{"formula": "AsP", "case": "2D form, isotropic in-plane strain of -1.5%", "xc": "rSCAN", "E_vac − E_CBM [eV]": 4.09}
{"formula": "Se₂MoO₉", "sg": "P3̄m1", "xc": "PET-OMat-S (machine-learned potential)", "atomic volume [A^3/atom]": 12.6}
{"formula": "Ba₂ZrSnO₆", "sg": "P4/mmm", "case": "-1.2% equibiaxial strain in (001)", "xc": "HSE06@PBE", "computed smallest direct gap [eV]": 4.466, "experiment": "unstrained BaZr0.5Sn0.5O3 (alloy, Pm-3m): band gap = 4.2 eV (UV-vis diffuse reflectance at room temperature)"}
{"formula": "TaRuCoPt", "sg": "P4mm", "xc": "DFT (LDA)", "remark": "doubtful", "maximum atom-resolved spin moment [μ_B]": 0.000}
{"formula": "PdNi₂", "sg": "Immm", "case": "ferromagnetic", "xc": "DFT (PBEsol)", "electronic density of states near the Fermi level (within about 0.4 eV) [states/eV per atom]": 1.542, "spin polarization ratio near the Fermi energy [%]": -67.98, "maximum atom-resolved spin moment [μ_B]": 0.745}
{"formula": "B3 AgCl", "case": "+1% uniaxial deformation along [110]", "xc": "DFT (PBE)", "lowest zone-center optical phonon frequency (negative if imaginary) [cm-1]": 117.4}
{"formula": "Ag₂InSn", "sg": "P3m1", "xc": "DFT (r2SCAN)", "remark": "doubtful", "electronic density of states near the Fermi level (within about 0.2 eV) [states/eV per atom]": 0.346}
{"formula": "SnReS₂Se₂", "sg": "P3m1", "xc": "r2SCAN+rVV10", "electronic density of states near the Fermi level (within about 0.2 eV) [states/eV per atom]": 0.352}
{"formula": "PtNi", "sg": "P3̄m1", "xc": "DFT (PBEsol)", "computed E_g [eV]": 0.00, "experiment": "Pt0.5Ni0.5 (alloy, disordered fcc, Fm-3m): band gap = 0 eV (a metal, no gap)"}
{"formula": "SiC", "sg": "C2/c", "xc": "DFT (PBE)", "average nearest-neighbor distance at the 4-coordinate C site [Å]": 1.788}
{"formula": "SnSi₅Ge₆", "sg": "Pm", "case": "+5.4% shear deformation between [010] and [100]", "xc": "hybrid DFT (HSE06)", "computed E_g [eV]": 0.49}
{"formula": "ZnCdIn₄Se₈", "sg": "C2", "case": "+1% uniaxial deformation along [001]", "xc": "mBJ", "computed E_g [eV]": 1.98}
{"formula": "CdAs₂O₆", "sg": "P3̄1m", "xc": "DFT (PBEsol)", "density ρ [g cm⁻³]": 5.899, "nearest-neighbor distance averaged over all atoms [Å]": 1.902, "cell length a [Å]": 4.880, "unit-cell edge length c [Å]": 4.889, "average nearest-neighbor distance at the 6-coordinate Cd site [Å]": 2.312, "experiment": "a = 4.827, c = 4.866 Å (293 K, diffraction)"}
{"formula": "TiCuAl", "sg": "I4mm", "xc": "PET-OMat-S (machine-learned potential)", "remark": "without LO-TO splitting", "top zone-centre optical mode [cm-1]": 296}
{"formula": "pyrite-type RhTe₂", "xc": "DFT (PBEsol)", "electronic density of states near the Fermi level (within about 0.4 eV) [states/eV per atom]": 0.631}
{"formula": "cubic BaVO₃", "xc": "DFT (PBEsol)", "remark": "doubtful", "total magnetic moment per atom [μ_B/atom]": 0.07}